DFT results

| Formula | Space group | System | Functional | Remark | Result | measured |
|---|---|---|---|---|---|---|
| WC-type zirconium monotelluride | - | - | DFT (r2SCAN) | - | volume 24 Å³/atom | volume = 23.68 Å³/atom (diffraction) |
| hexagonal boron tribromide | P63/m | at p = 2 GPa | HSE06+D3 | - | calculated band gap 4.7 eV | - |
| tetragonal ordered CsAgSe0.5Te0.5 | P4mm | - | DFT (PBEsol) | - | hole mass (harmonic mean over directions) 0.523 m_e | - |
| orthorhombic TiBiCuS4 | Imma | - | DFT (PBEsol) | without LO-TO splitting | highest zone-center phonon frequency 344 cm-1 | - |
| LiAuH2 | R-3m | -2% uniaxial strain along [11-20] | PBEsol+D3 | - | volume 9 Å³/atom | - |
| trigonal Ca2BaP2 | P-3m1 | [11-20] axis strained by +3%, remaining dimensions unchanged | MACE-MPA-0 (machine-learned potential) | - | energy relative to the unstrained cell 5.832 meV/atom; uniaxial stress, positive in tension 1.994 GPa | - |
| InAl2GaPSb3 | Cm | - | PET-OMat-S (machine-learned potential) | - | formation energy -0.2 eV/atom | - |
| rhombohedral cesium hexafluoroaurate | R-3 | - | DFT (r2SCAN) | - | volume 18 Å³/atom | - |